{"formula": "C24H12", "sg": "P21/c, no. 14", "xc": "r²SCAN+D3(BJ)", "calculated band gap [eV]": 2.53, "measured": "C24H12 (P21/c): optical gap = 2.8 eV (film, 100 nm, electron energy-loss spectroscopy)"}
{"formula": "Cs2Na2HfSe4", "sg": "C222", "xc": "DD-PBE0", "calculated band gap [eV]": 4.26}
{"formula": "SrCaO4", "sg": "C2/m", "xc": "GW (G0W0 from r²SCAN)", "calculated band gap [eV]": 5.35}
{"formula": "C10H6Te2", "sg": "P-1, no. 2", "xc": "TM", "calculated band gap [eV]": 2.12}
{"formula": "CaZn3O4", "sg": "P1, no. 1", "xc": "HSE06", "calculated band gap [eV]": 3.02}
{"formula": "SrRuTeO6", "sg": "P312, no. 149", "xc": "HSE06", "calculated band gap [eV]": 1.90}
{"formula": "half-Heusler YNiBi", "sg": "F-43m", "case": "-1% biaxial strain in the (001) plane", "xc": "PBEsol", "calculated band gap [eV]": 0.17}
{"formula": "Fe9Co2Ni", "sg": "P4/mmm", "xc": "PBEsol+SOC", "calculated band gap [eV]": 0.00}
{"formula": "KYHfTiO6", "sg": "F-43m, no. 216", "xc": "QSGW", "calculated band gap [eV]": 4.88}
{"formula": "ordered In0.25Al0.75As0.25Sb0.75", "sg": "Pmm2, no. 25", "xc": "LDA", "calculated band gap [eV]": 0.44}
{"formula": "BaAgIn6", "sg": "P4/mmm", "xc": "r2SCAN", "calculated band gap [eV]": 0.00}
{"formula": "Rb2SiSb2", "sg": "Ibam, no. 72", "case": "+1% biaxial strain parallel to (010), zero out-of-plane strain", "xc": "SOGGA", "calculated band gap [eV]": 0.56}
{"formula": "Ti2RuNiBi2", "sg": "I-42d, no. 122", "xc": "mBJ", "calculated band gap [eV]": 0.34}
{"formula": "CCl2F2", "sg": "Fdd2", "case": "at 3 GPa", "xc": "HSE06+D3", "calculated band gap [eV]": 7.50}
{"formula": "Ca2Pd2Zn", "sg": "Immm", "case": "+5.4% shear strain between [010] and [100]", "xc": "HSE06", "calculated band gap [eV]": 0.00}
{"formula": "CaFeOTe", "sg": "P21/m, no. 11", "case": "+1% isotropic strain within the (001) plane", "xc": "B3PW91", "calculated band gap [eV]": 2.83}